BaBi2Pd2 [P4/nmm, no. 129] by r2SCAN → cell volume per atom 27 Å³ per atom
HgIn2SiTe4 [I-42m, no. 121] by r²SCAN+rVV10 → cell volume per atom 31 Å³ per atom
As2AuCd4K [R-3m, no. 166] by r2SCAN → cell volume per atom 26 Å³ per atom
La3RbTe4 [R-3m, no. 166] by r2SCAN → cell volume per atom 38 Å³ per atom
KP2Ru2 [I4/mmm, no. 139] by r²SCAN+rVV10 → cell volume per atom 20 Å³ per atom
BaF5La [Cm, no. 8] by r2SCAN → cell volume per atom 16 Å³ per atom
PdZr2 [I4/mcm, no. 140] by PBEsol → cell volume per atom 20 Å³ per atom [observed: PdZr2 (I4/mmm): volume 19.87 Å³/atom (diffraction)]
La4RuS3 [Pm-3m, no. 221] by r2SCAN → cell volume per atom 26 Å³ per atom
Ga2S2Tl [P-6m2, no. 187] by r²SCAN+rVV10 → cell volume per atom 23 Å³ per atom
Na2PdH4 [I4/mmm] by r2SCAN → cell volume per atom 13 Å³ per atom
PbF2 [Fm-3m] by r2SCAN → cell volume per atom 17 Å³ per atom [observed: volume 17.38 Å³/atom (diffraction)]
CrSrTe2 [Cmcm, no. 63] by r²SCAN+rVV10 → cell volume per atom 32 Å³ per atom
Be7NbO9F [P2] by LDA → cell volume per atom 8 Å³ per atom
BaLa2PdO5 [P4/mbm] by r2SCAN → cell volume per atom 16 Å³ per atom
Sr-hardystonite (strontium zinc silicate) by r2SCAN → cell volume per atom 14 Å³ per atom
H3LiMg [R3c, no. 161] by r2SCAN → cell volume per atom 9 Å³ per atom
Ge2O6Po [P-31m, no. 162] by HSE06 → cell volume per atom 11 Å³ per atom
B4RuSc [Cmmm, no. 65] by r2SCAN → cell volume per atom 9 Å³ per atom
CaPt2B2 [C2/m] by PBEsol → cell volume per atom 17 Å³ per atom
BaGeSiF [P4/nmm] by r²SCAN+rVV10 → cell volume per atom 21 Å³ per atom
Sr10As9 [R-3m] by r²SCAN+rVV10 → cell volume per atom 32 Å³ per atom
Hf2Ir2MgOs [P4/mmm, no. 123] by r2SCAN → cell volume per atom 16 Å³ per atom
BaLi3Zn [R-3m, no. 166] by r2SCAN → cell volume per atom 27 Å³ per atom
BaNi2Si [P63/mmc, no. 194] by PBEsol → cell volume per atom 19 Å³ per atom
B2PdRu [P-6m2, no. 187] by PBE → cell volume per atom 11 Å³ per atom
NiZnAs [F-43m] by r2SCAN → cell volume per atom 15 Å³ per atom
BrIPd [P21/c, no. 14] by HSE06+D3 → cell volume per atom 28 Å³ per atom
As6Ga5Si9 [P-4m2, no. 115] by r2SCAN → cell volume per atom 22 Å³ per atom
B2LaNNi2 [I4/mmm, no. 139] by r2SCAN → cell volume per atom 11 Å³ per atom
CaF2Ne [Fm-3m, no. 225] by r2SCAN → cell volume per atom 12 Å³ per atom
SiNCl [Pca21] by r²SCAN+D4 → cell volume per atom 18 Å³ per atom
Br2LuNdO2 [P4mm, no. 99] by r²SCAN+rVV10 → cell volume per atom 20 Å³ per atom